First-principles data

Calculations on RbCdSbBr5Cl (P1) with optPBE-vdW (remark: doubtful: it relaxed to a cell whose proportions differ from the given one's by over 8%) yield a reciprocal of the direction-averaged inverse hole effective mass of 3.841 m_e and a formation energy referenced to the P312 phases of RbCdSbCl6 and RbCdSbBr6 of -1.288 meV per atom.
Calculations on Cs2CuAs (Cmcm) with DFT-PBEsol yield a reciprocal of the direction-averaged inverse hole effective mass of 0.913 m_e, a G_Hill of 5.82 GPa, a Hill Young's modulus E_H of 15.77 GPa, a maximum zone-centre phonon frequency ω_max of the modelled cell of 275.2 cm-1, a Poisson's ratio (Voigt–Reuss–Hill average) of 0.355 and a polycrystalline longitudinal sound velocity of 2.271 km/s.
With DFT (r2SCAN), we obtain for tetragonal Y2Si2O7 (P4_32_12, tetragonal) a reciprocal of the direction-averaged inverse hole effective mass of 3.358 m_e, a G_Hill of 71.36 GPa, a Hill Young's modulus E_H of 186.1 GPa, a single-crystal elastic constant C11 of 294.4 GPa, a single-crystal elastic constant C12 of 102.4 GPa and a single-crystal elastic constant C13 of 78.09 GPa. When Y2Si2O7 (C2/m) is measured, the shear modulus is 65 GPa. When Y2Si2O7 (beta (type C), C2/m) is measured, the Young's modulus is 188 GPa (ceramic, 300 K, nanoindentation).
Calculations on trigonal TiP2O6F2 (P-3m1, trigonal) with DFT (r2SCAN) (remark: doubtful) yield a reciprocal of the direction-averaged inverse hole effective mass of 1.940 m_e.
With hybrid DFT (HSE06), we obtain for a sheet of CoTeMoO6 (P21212) (1 layer) (remark: not the ground state) a reciprocal of the direction-averaged inverse hole effective mass of 4.517 m_e and a max. atomic spin moment m_s of 2.703 μB.
With DFT (r2SCAN), we obtain for Pb4SnSe4Te (R-3m) (remark: doubtful) a reciprocal of the direction-averaged inverse hole effective mass of 0.115 m_e.
Calculations on monoclinic CsAuSe2S (C2/c, monoclinic) with DFT-PBEsol yield a reciprocal of the direction-averaged inverse hole effective mass of 0.636 m_e, a G_Hill of 5.88 GPa, a Hill Young's modulus E_H of 15.60 GPa, a Poisson's ratio (Voigt–Reuss–Hill average) of 0.326 and a polycrystalline longitudinal sound velocity of 1.979 km/s.
Calculations on AgBSe2 (I-42d) with DFT (r2SCAN) (remark: doubtful) yield a reciprocal of the direction-averaged inverse hole effective mass of 0.380 m_e.